[PET-MAD-S 1.6 (machine-learned potential)] Rb2KInF6 (space group Fm-3m): mean atomic volume = 19.0 Å3/atom; vs measured: volume = 18.78 Å³/atom (298 K, diffraction)
[DFT-r2SCAN] CsCu2Br3 (space group Cmcm, No. 63): mean atomic volume = 30.2 Å3/atom; vs measured: volume = 29.52 Å³/atom (diffraction)
[MACE-MPA-0 (machine-learned potential)] CsLiTa2O6 (space group Fm-3m): mean atomic volume = 13.4 Å3/atom
[DFT-r2SCAN] Ba3Ti2ZrO9 (space group Cmmm), -2.4% biaxial strain in the (001) plane: mean atomic volume = 13.0 Å3/atom
[GFN1-xTB (tight binding)] SnC9Si6 (space group P3m1, No. 156): mean atomic volume = 10.8 Å3/atom
[SevenNet-0 (machine-learned potential)] metallic silver (space group Fm-3m, No. 225): mean atomic volume = 18.1 Å3/atom; vs measured: volume = 17.06 Å³/atom (diffraction)
[DFT-PBEsol] InScAl2N4 (space group Cm, No. 8): mean atomic volume = 12.6 Å3/atom
[PET-OMAD-S (machine-learned potential)] M'-type yttrium orthotantalate, -1.2% biaxial strain in the (010) plane: mean atomic volume = 12.0 Å3/atom; vs measured: unstrained YTaO4 (P2/c): volume = 12.21 Å³/atom (diffraction)